DFT results

Crystal	Space group	System	Functional	Remark	Result	measured
KRbSn2O3	R-3m, rhombohedral	under biaxial strain of +1.6% in the (0001) plane, other dimensions fixed	SCAN	-	computed minimum direct band gap 1.253 eV	-
RbCuO	I4/mmm, tetragonal	initial space group I-4m2	MACE-MPA-0 (machine-learned potential)	-	heat of formation -1.05 eV/atom	-
CdHgSTe	R3m, rhombohedral	-	PET-OMAD-S (machine-learned potential)	without LO-TO splitting	highest phonon wavenumber at q = 0 (without LO–TO splitting) 256 1/cm	-
normal spinel NiAl2O4	-	-	PBEsol	-	V/N 9.4 A^3/atom	-
TiTaSi4	P21/m	+0.5% biaxial strain in the (001) plane	LDA	-	computed E_gap 0.00 eV	-
Ru4Pt2NiAl7	P4mm, tetragonal	uniaxially strained by -0.8% along [110]	MACE-MPA-0 (machine-learned potential)	-	total energy per atom referenced to zero strain 0.699 meV atom⁻¹; uniaxial normal stress (compression negative) -2.062 GPa	-
TiVC2	R-3m	-1% biaxial strain in the (11-20) plane	r2SCAN	-	V/N 9.4 A^3/atom	-
Mn2Co2V2O9	P-3c1, trigonal	-	PBE+U	-	largest local magnetic moment (spin contribution) 4.530 μ_B	-
B2 MnNi	Pm-3m	+2.4% biaxial strain in the (110) plane	PBE	not the ground state	total magnetic moment per atom 0.00 μB per atom	-
PbBr2	P4_2/mnm, tetragonal	-	LDA	-	V/N 35.7 A^3/atom	PbBr2 (Pnma): volume 30.34 Å³/atom (diffraction)
RbNaHI	P4mm, tetragonal	-	LDA	-	electron band mass 0.41 m₀	-
rutile SnO2	P42/mnm	-	PBE	-	V/N 12.8 A^3/atom	volume 11.92 Å³/atom (diffraction)
TiSSe	-	sheet, +3% biaxial strain in its plane	PBEsol	doubtful	DOS within ~0.2 eV of E_F 0.185 states/eV per atom	-
PbGeC2	P-4m2, tetragonal	uniaxially strained by -2% along [110]	PET-OMat-S (machine-learned potential)	-	total energy per atom referenced to zero strain 2.841 meV atom⁻¹; uniaxial normal stress (compression negative) -2.961 GPa	-
BaO	P4/nmm, tetragonal	fixed PbO cell	PBE+D3(BJ)	-	directionally averaged hole effective mass (harmonic mean) 1.508 m₀; single-crystal elastic constant C11 41.00 GPa; single-crystal elastic constant C12 130.2 GPa; single-crystal elastic constant C13 44.41 GPa; single-crystal elastic constant C33 17.23 GPa	-
In4PAs2Sb	R3m	+2% biaxial strain in the (0001) plane	GFN1-xTB (tight binding)	-	total energy per atom referenced to zero strain 5.674 meV atom⁻¹; mean in-plane stress σ_∥ (positive = tensile) 1.565 GPa	-
BiSe	P6_3/mmc, hexagonal	-	PET-OMat-S (machine-learned potential)	-	heat of formation -0.14 eV/atom	BiSe (P-3m1): formation enthalpy -48.1 kJ/mol, or -0.249 eV/atom (298.15 K, direct synthesis calorimetry)
Ga4Al2P3N3	Pm, monoclinic	-	SCAN	doubtful: it includes the strain energy of another functional's geometry	heat of formation -0.53 eV/atom	-
Gd2O2Se	P-3m1	-3.6% uniaxial strain along [0001], other dimensions held	PBE	-	total magnetic moment per atom 2.80 μB per atom	-
Ag3Cu3Pb2	Pmm2, orthorhombic	-	LDA	-	V/N 16.8 A^3/atom	-
TiHfCN	R3m, rhombohedral	uniaxially strained by +3% along [0001]	PBE	-	DOS within ~0.2 eV of E_F 0.305 states/eV per atom; average band velocity magnitude at E_F 6.618 10⁵ m/s; total energy per atom referenced to zero strain 13.03 meV atom⁻¹; uniaxial normal stress (compression negative) 12.57 GPa	-
8H-ZnS	P6_3mc, hexagonal	+1% (10-10) biaxial strain	PBEsol+D3	-	computed E_gap 2.29 eV	unstrained ZnS (8H, P63mc): band gap 3.83 eV
Bi-IV	Cmce, orthorhombic	-1% (001) biaxial strain	PBE	-	lattice parameter a 11.45 Å; lattice parameter b 6.734 Å; lattice constant c 6.690 Å; density 10.76 g/cm^3; mean distance to the closest neighbouring atom 3.321 Å; shortest Bi–X distance (X in the first shell) 3.284 Å	Bi (Cmce): a = 4.53, c = 4.87 Å (film, 1 layer, 295 K, STM, on the paper's own axes); unstrained Bi (R-3m): density 9.78 g/cm³ (printed as specific gravity)
SiO2	P3_121, trigonal	under 5 GPa	HSE06@PBE	-	computed minimum direct band gap 8.121 eV	SiO2 (P42/mnm) at ambient pressure: optical gap 8.75 eV (single crystal, 290 K, optical absorption threshold)